First-principles data

* Ag$_5$In$_6$ (space group C2/m): r²SCAN average volume per atom 21.7 Å³ per atom
* MgBe2F6 (space group C2/c): r²SCAN average volume per atom 10.9 Å³ per atom
* CsGaCl$_4$ (space group Pnma): r2SCAN+rVV10 average volume per atom 31.4 Å³ per atom [experimental value: volume = 31.91 Å³/atom (diffraction)]
* CuTaS$_2$ (space group P6$_3$/mmc): r²SCAN average volume per atom 17.7 Å³ per atom
* ScWN3 (space group P21/m): r²SCAN average volume per atom 13.5 Å³ per atom
* Cs$_2$Rh$_3$O$_6$ (space group C2/m): r²SCAN average volume per atom 15.6 Å³ per atom
* ZrPd$_2$Si$_2$ (space group I4/mmm): r²SCAN average volume per atom 15.8 Å³ per atom
* TiPO$_4$ (space group Pnma): r2SCAN+U average volume per atom 12.0 Å³ per atom [experimental value: TiPO4 (Cmcm): volume = 11.09 Å³/atom (diffraction)]
* CaZn2In (space group Fm-3m): r²SCAN average volume per atom 20.2 Å³ per atom
* Ba$_2$Pt$_6$ZnAs (space group C2/m): r²SCAN average volume per atom 21.9 Å³ per atom
* VMnNi$_2$ (space group I4/mmm): r²SCAN average volume per atom 11.7 Å³ per atom
* YFeO3 (space group R-3c): r2SCAN+U average volume per atom 11.3 Å³ per atom [experimental value: YFeO3 (Pnma): volume = 11.19 Å³/atom (diffraction)]
* Ag$_3$Ga (space group P$\bar{6}$m2): r²SCAN average volume per atom 17.0 Å³ per atom
* CuZr$_4$Te$_8$ (space group F$\bar{4}$3m): r2SCAN+rVV10 average volume per atom 29.8 Å³ per atom
* C2H10Cl4CuN2 (space group P21/c): r2SCAN+rVV10 average volume per atom 10.9 Å³ per atom
* PdAu$_2$Bi (space group Pmmn): r²SCAN average volume per atom 19.8 Å³ per atom